Task: estimate the HSE06 result for chernovite (YAsO4).
Answer: calculated least direct gap 6.28 eV

Task: estimate the revPBE result for orthorhombic Ba2YGaTe5 (space group Cmc2_1).
Answer: calculated least direct gap 0.59 eV
Measurements on it find a band gap of 1.08 eV (powder, diffuse reflectance).

Q: What does PBE+D3 give for cubic perovskite KNbO3?
A: The calculated least direct gap is 2.21 eV.

Task: estimate the LC-ωPBE result for chalcopyrite LiGaTe2 (space group I-42d) (on the r2SCAN+rVV10 structure).
Answer: calculated least direct gap 7.06 eV
Experimentally, it has a band gap of 2.41 eV.

Q: What does rVV10 give for wolframite InTaO4?
A: The calculated least direct gap is 3.60 eV.

Q: What does PBE0 give for MgO (space group Fm-3m) (on the r2SCAN structure)?
A: The calculated least direct gap is 7.28 eV.
As measured, MgO (Fm-3m) has a band gap of 7.8 eV.

Task: estimate the vdW-DF2 result for sulvanite Cu3VS4.
Answer: calculated least direct gap 1.19 eV

Q: What does B3LYP give for monoclinic RbInS2 (space group C2/c)?
A: The calculated least direct gap is 3.29 eV.

Task: estimate the an optimally tuned hybrid with spin-orbit coupling result for yellow-phase CsPbI3 (at the r2SCAN+rVV10 geometry).
Answer: calculated least direct gap 3.39 eV

Task: estimate the B3LYP result for hexagonal La2O2S.
Answer: calculated least direct gap 4.74 eV

Q: What does PBE give for In4Te3 (space group Pnnm)?
A: The calculated least direct gap is 0.11 eV.
As measured, In4Te3 (Pnnm) has a band gap of 0.48 eV (In4Se3 type, orthorhombic, direct).

Task: estimate the RPBE result for kyawthuite (BiSbO4).
Answer: calculated least direct gap 2.11 eV

Task: estimate the r²SCAN0 result for monoclinic Li2In2SiSe6 (space group Cc).
Answer: calculated least direct gap 3.48 eV
Experimentally, it has a band gap of 2.54 eV (powder).

Task: estimate the MS2 result for lacunar spinel AlV4S8 (space group F-43m).
Answer: calculated least direct gap 0.30 eV

Q: What does CAM-B3LYP give for monoclinic K2CuIn3Se6 (space group C2/c) (at the r2SCAN+rVV10 geometry)?
A: The calculated least direct gap is 4.38 eV.

Task: estimate the LDA result for NaFeO2 (space group Pna21).
Answer: calculated least direct gap 1.23 eV